formula	symmetry	case	functional	calculated minimum direct band gap [eV]	lab value
Bi1 Sb1 Te3	No. 160	-	B3PW91	0.643	-
boron nitride (BN)	No. 42	+3% equibiaxial strain in (010)	mBJ	6.096	BN (hexagonal (layered), P63/mmc): smallest direct gap 6.42 eV (film, 300 K, photocurrent excitation spectroscopy)
GeSb2SeTe3	-	sheet, +2% uniaxial strain along a shortest lattice vector	DFT-PBEsol	0.688	-
MoSeTe	P-6m2	-	GW (G₀W₀@PBE)	0.995	-
Mg1 Nb1 O6 Ta1	No. 113	+3% equibiaxial strain in (100)	DFT-PBE	2.395	-
zinc-blende CdS	F-43m	+1.5% biaxial strain in the (111) plane	TPSS	1.132	unstrained CdS (sphalerite, F-43m): band gap 2.4 eV
In1 Na1 S2	No. 166	in the NaBiS$_{2}$ lattice	DFT-PBE	1.207	-
rhombohedral molybdenum disulfide	-	1 GPa	GLLB-SC	2.069	-
Ge1 Hf1 O6 Zn2	No. 146	-	HSE06@PBE	4.647	-
scandium tantalate (ScTaO$_{4}$)	No. 115	3 GPa	HSEsol	4.375	-
ordered Ga$_{1.5}$Al$_{0.5}$O$_{3}$	No. 8	+1.5% uniaxial strain parallel to [001]	GLLB-SC	4.881	Ga1.5Al0.5O3 (alloy, monoclinic beta, C2/m): band gap 5.15 eV (film, XPS energy loss onset)
ordered LiTa$_{0.5}$Nb$_{0.5}$O$_{3}$	No. 83	3 GPa	HSE06@PBE	4.198	-